DFT results

## RuSe2 (space group C2/m), sheet, 2 layers
HSE06+D3 results
computed bandgap: 1.26 eV
experiment: bulk RuSe2 (Pa-3): band gap 0.76 eV (single crystal, optical absorption)

## Na4AgCl5 (11-20) (space group No. 166), 5.9 Å thick layer
HSE results
computed bandgap: 4.02 eV

## SrPtTeO6 (space group P312)
HISS results
computed bandgap: 5.13 eV

## ordered Zr0.5Ti0.5O2 (110) (space group No. 109), 9.4 Å thick layer
r2SCAN+rVV10 results
computed bandgap: 3.40 eV
experiment: bulk Zr0.5Ti0.5O2 (alloy, Pbcn): band gap 3.65 eV (diffuse reflectance at room temperature)

## LaZnRhGe2 (space group I-4m2), (100) surface, 6.2 Å film
HSE results
computed bandgap: 0.00 eV

## BaMgS2, (001) slab, ≈9-Å-thick layer, indices in the ordered crystal's lattice basis
GGA-PBEsol results
computed bandgap: 2.04 eV

## AgAlO2 (10-10) (space group No. 194), 10.0 Å thick layer
HSE results
computed bandgap: 2.49 eV
experiment: bulk AgAlO2 (Pna21): band gap 2.95 eV (powder)

## Pd2CuSn4 (space group No. 12)
r²SCAN results
computed bandgap: 0.00 eV

## BaMgGaSn2 (space group I-4m2), (100) surface, 4.7 Å film
GGA-PBEsol results
computed bandgap: 0.00 eV

## RuS (space group No. 129), two-dimensional structure, 2-layer
rVV10 results
computed bandgap: 0.00 eV

## Rh4Pt5Zn (space group P4/mmm)
TM results
computed bandgap: 0.00 eV

## Zr2Ga (11-20) (space group No. 194), 9.6 Å thick layer
LDA results
computed bandgap: 0.00 eV
experiment: bulk Zr2Ga (C16, I4/mcm): band gap 0 eV (a metal, no gap)